DFT results

According to optB86b-vdW, Heusler Rh₂MnGe has a mean atomic volume of 13.6 A^3/atom.

According to DFT-HSE06, layered LiCoO₂ in R3̄m (remark: the highest polar mode's) has a ν_TO(Γ) of 632 cm^-1.

At the DFT-r2SCAN level, C14 ZrAl₂ shows an E_form of -0.61 eV atom⁻¹. In experiments on it, the formation enthalpy is -168.9 kJ/mol (C14 Laves, MgZn2 type (hP12), 298 K, solution calorimetry in liquid Al).

According to vdW-DF2, YCu₂ in Imma has a mean atomic volume of 19.8 A^3/atom. In experiments on it, the volume is 18.07 Å³/atom (diffraction).

At the vdW-DF3-opt2 level, VMoO5 in P4/n shows a local spin moment on V of 0.48 Bohr magnetons. When it is measured, the ordered moment is 0.41 μB (for V, 2 K, neutron powder diffraction).

According to OFR2, sulvanite Cu₃NbSe₄ in P4̄3m has an E_form of -0.54 eV atom⁻¹.

At the revPBE level, CsSnI₃ in Pnma (remark: it relaxed far from the starting structure) shows a computed smallest direct gap of 0.97 eV.

At the vdW-DF-cx level, LiIn in Fd-3m shows a mean atomic volume of 19.8 A^3/atom. When LiIn (Fd-3m) is measured, the volume is 19.53 Å³/atom (diffraction).

According to PBE0, perovskite KCuF₃ in I4/mcm has a computed smallest direct gap of 5.41 eV.

At the DFT-PBE level, half-Heusler TiNiSn shows a computed VBM–CBM gap of 0.45 eV.

According to RPBE, EuAuSb in P6₃/mmc has a v_L of 2.85 km s⁻¹, a transverse elastic wave velocity of 1.58 km s⁻¹ and a characteristic Debye temperature Θ of 169 K.

At the AM05 level, CsCl-type TlCl shows an isotropic modulus of rigidity of 9.45 GPa, an E (polycrystalline average) of 25.1 GPa, a polycrystalline Poisson's ratio ν of 0.328, a c11 of 42.4 GPa, a c12 of 15.2 GPa and a c13 of 15.2 GPa. When TlCl (Pm-3m) is measured, the shear modulus is 9 GPa, the Young's modulus is 24 GPa, the Poisson's ratio is 0.33, the C11 is 40.1 GPa (single crystal) and the C12 is 15.3 GPa (single crystal).

At the rev-vdW-DF2 level, Na in Im-3m shows a mean atomic volume of 36.3 A^3/atom. Experiment gives Na (Im-3m) a volume of 39.49 Å³/atom (293 K, diffraction).

At the DFT (LDA) level, Ce2O3 in P-3m1 shows a net spin moment of 0.40 μB per atom.

At the r²SCAN+D4 level, cotunnite-type SnCl₂ shows an E_form of -1.20 eV atom⁻¹. Experiment gives it a formation enthalpy of -1.14 eV/atom (298 K).

According to RPBE, hcp Ti has an isotropic modulus of rigidity of 48.0 GPa, an E (polycrystalline average) of 125 GPa, a polycrystalline Poisson's ratio ν of 0.302, a c11 of 170 GPa, a c12 of 75.6 GPa and a c13 of 69.3 GPa. Experiment gives it a shear modulus of 44 GPa (hexagonal), a Young's modulus of 110 GPa (approximate), a Poisson's ratio of 0.34 (>99% pure), a C11 of 162.4 GPa (single crystal, 300 K), a C12 of 92 GPa (hcp alpha, single crystal, ultrasonic) and a C13 of 68 GPa (hcp, single crystal, 73 K).